Calculated properties

With r2SCAN, we obtain for YSbO3 [R3m] (at 1.5 GPa) a lowest zone-centre optic mode frequency (negative when imaginary) of 148.4 cm-1, a direction-averaged optical dielectric constant of 3.764, a direction-averaged n(0) of 1.940 and a linear birefringence (e-ray index minus o-ray index) of -0.072.

With PBEsol, we obtain for LaCuSi [I-4m2] a phonon-induced electrical resistivity parallel to the basal plane at 300 K of 86.02 μΩ-cm, a c-axis resistivity due to electron-phonon scattering at 300 K of 133.2 μΩ-cm, a total EPC strength λ of 0.627 and an electronic MFP λe (T = 300 K) of 2.194 nm.

Calculations on Ag3VTe4 [P-43m] with PET-OMAD-S+D3(BJ) (machine-learned potential) yield a bulk modulus B0 of 24 GPa.

Calculations on Zn3SeTe2 [P63mc] with r2SCAN yield an effective mass of electrons of 0.14 m0.

With HSE06, we obtain for TaNb3C2As2 [P3m1] a near-Fermi-level density of states (DOS, window half-width ≈ 0.2 eV) of 0.278 states/eV per atom.

With CHGNet 0.3.0 (machine-learned potential), we obtain for cooperite (PtS) (-1% uniaxial strain along [100]) a lowest zone-centre optic mode frequency (negative when imaginary) of -134.7 cm-1.

With EAM (force field), we obtain for PtCuAl6 [P4/mmm] a volume per atom of 15 Å3/atom.

Calculations on PdTl2F6 [Fm-3m] (-0.75% uniaxial strain along [110]) with r2SCAN (remark: without LO-TO splitting) yield a highest Γ-point phonon frequency of 590 cm-1.

With PET-OMAD-S (machine-learned potential), we obtain for YAgZn [P-6m2] a bulk modulus B0 of 70 GPa.

Calculations on Ag2CdGeS2Se2 [Fmm2] with PET-OMAD-S (machine-learned potential) yield a volume per atom of 24 Å3/atom.

With HSE06, we obtain for Sr6As3P [Cm] (remark: doubtful: it relaxed to a cell whose proportions differ from the given one's by over 8%) a transverse wave speed cT in a polycrystalline solid of 1.843 km/s and a Debye temperature (elastic) of 190.7 K.

In the lab, unstrained Li2MnSnSe4 (orthorhombic) shows a band gap of 2.03 eV. With HSE06, we obtain for Li2MnSnSe4 [I-4] (-3% biaxial strain in the (001) plane) a calculated Eg of 2.5 eV.

With PBEsol, we obtain for SnPtTe4 [Imma] a calculated Eg of 0.0 eV.

Calculations on CsNbO3 [R3m] (on the lattice of TlNbO3) with HSE06 (remark: without LO-TO splitting) yield a highest Γ-point phonon frequency of 648 cm-1.

Calculations on RbLi2ScSb2 [P-3m1] with LDA yield a Debye temperature (elastic) of 270.9 K.

Calculations on Ta3TiRh4 [I4/mmm] with PBEsol yield a near-Fermi-level density of states (DOS, window half-width ≈ 0.2 eV) of 0.862 states/eV per atom, a Hill-averaged shear modulus GH of 83.37 GPa, a Hill-averaged Young's modulus of 224.9 GPa, a C11 of 375.1 GPa, a C12 of 153.9 GPa and a C13 of 196.5 GPa.

With DSH, we obtain for Co4P4SeS3 [R3] (-1.2% biaxial strain in the (10-10) plane) a calculated minimum vertical band gap of 2.440 eV.

Calculations on Y3Sb2S [P-3m1] with r2SCAN yield a phonon-induced electrical resistivity parallel to the basal plane at 300 K of 33.91 μΩ-cm, a c-axis resistivity due to electron-phonon scattering at 300 K of 61.89 μΩ-cm, a total EPC strength λ of 0.325 and an electronic MFP λe (T = 300 K) of 7.497 nm.

Calculations on Mo3S5Se [R3] with vdW-DF2 yield an E_form of -0.8 eV atom⁻¹.

Calculations on TaRuPtNi [Pmmm] with HSE06 (remark: doubtful: it includes the strain energy of another functional's geometry) yield an E_form of -0.5 eV atom⁻¹.

With MACE-MPA-0 (machine-learned potential), we obtain for V2CrMo2 [I4mm] a highest Γ-point phonon frequency of the simulation cell of 309.8 cm-1 and an enthalpy of mixing ΔH_mix from the I4/mmm end members V2Cr3 and V2Mo3 of 28.80 meV/atom.

With M06-2X, we obtain for RuNO2F6 [Cmmm] (at 6 GPa) a calculated Eg of 7.5 eV.

Calculations on LiZnSeCl [R3m] with PET-OMAD-S (machine-learned potential) yield a volume per atom of 22 Å3/atom.

Measurements on BeSe (F-43m) find a highest zone-centre phonon of 501 cm⁻¹ (film, Raman scattering). With LDA, we obtain for zinc-blende BeSe [F-43m] (remark: without LO-TO splitting) a highest Γ-point phonon frequency of 522 cm-1.